Computed values

PBEsol gives wurtzite BP a C33 of 464.7 GPa, a C44 of 133.7 GPa, a Poisson's ratio (Hill) of 0.135, a hardness (Vickers, empirical estimate) of 24.73 GPa, a polycrystalline longitudinal elastic wave velocity vl of 11.37 km s⁻¹ and a vt (polycrystal) of 7.382 km s⁻¹. When BP (F-43m) is measured, the Poisson's ratio is 0.19. When BP (cubic, F-43m) is measured, the Knoop hardness is 3200 kgf/mm² (298 K).
PBE predicts that orthorhombic KCu2NbSe4 (Ama2, #40) (under 2 GPa pressure) (remark: doubtful) has an electron effective mass m* of 1.36 m_e.
PBE gives orthorhombic PbRu3O8 (Cmmm, #65) (-0.5% (001) biaxial strain) an average DOS within approximately ±0.4 eV of the Fermi level of 0.613 states/eV per atom, a strain energy Es of 0.524 meV atom⁻¹ and an average in-plane normal stress (+ tensile, − compressive) of -1.260 GPa.
HSE06@PBE gives phenacite-type Ge3N4 a theoretical bandgap energy of 3.64 eV.
r2SCAN gives monoclinic SnGe4SeTe4 (Cm, #8) a heat of formation of -0.10 eV per atom.
WC gives orthorhombic PbSnTe2 (Pmma, #51) ((001)-plane biaxial strain: +1%, cell clamped out of plane) (remark: doubtful) an average DOS within approximately ±0.2 eV of the Fermi level of 0.092 states/eV per atom.
SevenNet-l3i5 (machine-learned potential) predicts that monoclinic CrMoN2 (Cm, #8) (-1.2% (100) biaxial strain) has a strain energy Es of 4.560 meV atom⁻¹ and an average in-plane normal stress (+ tensile, − compressive) of -6.430 GPa.
CHGNet 0.3.0 (machine-learned potential) predicts that ZrTaNbN3 (C2/c) (+0.5% uniaxial strain along [001]) has a cell volume per atom of 11.3 Å3/atom.
SevenNet-l3i5 (machine-learned potential) gives Hg5Se2Te3 (R3m) (+1% biaxial strain in the (001) plane) a strain energy Es of 1.458 meV atom⁻¹ and an average in-plane normal stress (+ tensile, − compressive) of 0.669 GPa.
PET-OMAD-S (machine-learned potential) predicts that monoclinic Ge2Sb2S5 (Cm, #8) (-0.8% strain applied along the [001] axis) has a strain energy Es of 0.364 meV atom⁻¹ and a uniaxial stress (tension positive) of -0.579 GPa.
MACE-MPA-0 (machine-learned potential) gives tetragonal TiNb2N3 (I4/mmm, #139) a cell volume per atom of 10.5 Å3/atom.
PBE+D3(BJ) gives trigonal HfZrCl6 (P312, #149) (under 4.5 GPa pressure) an average DOS within approximately ±0.2 eV of the Fermi level of 0.704 states/eV per atom.
MACE-MPA-0 (machine-learned potential) gives trigonal RuIrAgCu (P3m1, #156) (remark: without LO-TO splitting) an ω_max(Γ) of 196 cm-1.
HSE06 gives monoclinic Y2In3AlN6 (Cm, #8) a theoretical bandgap energy of 1.41 eV.
PBE predicts that a sheet of WReS2Te2 has a mean NN distance of 2.509 Å, an out-of-plane distance between the outermost atoms of 3.604 Å, an a-axis lattice constant of 3.305 Å, a cell length b of 5.831 Å and a Re-site bond length averaged over the 6 nearest neighbours of 2.569 Å.
PBE+D3(BJ) gives trigonal In3GaSe3S (P3m1, #156) (+2.4% (0001) biaxial strain) a strain energy Es of 7.409 meV atom⁻¹ and an average in-plane normal stress (+ tensile, − compressive) of 1.842 GPa.
PET-OMat-S+D3(BJ) (machine-learned potential) gives orthorhombic BaTiO3 a cell volume per atom of 13.1 Å3/atom. As measured, BaTiO3 (Amm2) has a volume of 12.85 Å³/atom (diffraction).
PBE0@PBE gives wurtzite ZnTe a theoretical smallest valence-to-conduction band gap at the same k-point of 2.916 eV. As measured, ZnTe (P63mc) has a band gap of 2.3 eV (nanostructure, micro-photoluminescence of single nanowires at room temperature).
revPBE+D3 gives monoclinic CdZn3S4 (Pm, #6) a theoretical bandgap energy of 2.12 eV. Experimentally, Cd0.25Zn0.75S (alloy, P63mc) has a band gap of 3.2 eV (film, optical absorption).
PBE predicts that rhombohedral PtAgCu2 (R-3m, #166) has an a-axis lattice constant of 2.768 Å, a cell length c of 52.39 Å, a mass density of 12.32 g/cm^3, a mean NN distance of 2.695 Å, a smallest first-neighbour distance of platinum of 2.666 Å and a maximum distance from Pt to its first-shell neighbors of 2.768 Å.
PBE predicts that tetragonal TaP4 (P4/mmm, #123) has a heat of formation of -0.24 eV per atom.
PBEsol gives cubic SrTiO3 (Pm-3m, #221) a K0 of 185 GPa. In the lab, it shows a bulk modulus of 176 GPa (298 K, isothermal).
PET-OMat-S+D3(BJ) (machine-learned potential) gives TiS3 (P21/m) a cell volume per atom of 17.6 Å3/atom. As measured, TiS3 (P21/m) has a volume of 18.12 Å³/atom (293 K, diffraction).
vdW-DF-cx predicts that 2H-WSe2 (P63/mmc) (+1.6% uniaxial strain along [1-100], other dimensions held) has a strain energy Es of 3.040 meV atom⁻¹ and a uniaxial stress (tension positive) of 2.945 GPa.
HSE06 predicts that rhombohedral Pb4As2S5Te2 (R-3m, #166) (constrained to the Pb4Sb2S5Te2 lattice) has a theoretical smallest valence-to-conduction band gap at the same k-point of 0.682 eV.
PET-MAD-S 1.6 (machine-learned potential) predicts that monoclinic Ta3VS10 (Cm, #8) has a cell volume per atom of 25.3 Å3/atom.
r2SCAN predicts that triclinic Hf2ZrSnO8 (P1, #1) (+0.8% strain applied along the [001] axis) has an electron effective mass m* of 1.36 m_e.
PBE predicts that monoclinic TaNb2VC2 (Cm, #8) (+1.2% strain applied along the [100] axis) has an average DOS within approximately ±0.2 eV of the Fermi level of 0.391 states/eV per atom, a strain energy Es of 0.821 meV atom⁻¹ and a uniaxial stress (tension positive) of 1.628 GPa.
r2SCAN gives trigonal Bi2SbSe3 (P-3m1, #164) a heat of formation of -0.10 eV per atom.
PBE0 gives wurtzite InSb (P63mc, #186) (remark: doubtful: differences from other cells or methods may come from unequal k-meshes, smearings or other settings) a theoretical smallest valence-to-conduction band gap at the same k-point of 1.356 eV. In the lab, InSb (sphalerite, F-43m) shows a band gap of 0.18 eV (at Γ).
HSE06@PBE predicts that monoclinic MgZn3O4 (Pc, #7) has a theoretical bandgap energy of 3.16 eV. In the lab, Mg0.25Zn0.75O (alloy, wurtzite, P63mc) shows a band gap of 3.8 eV (film, 300 K, optical absorption).
LDA predicts that rock-salt InN has a theoretical smallest valence-to-conduction band gap at the same k-point of 1.242 eV. As measured, InN (P63mc) has a band gap of 0.69 eV.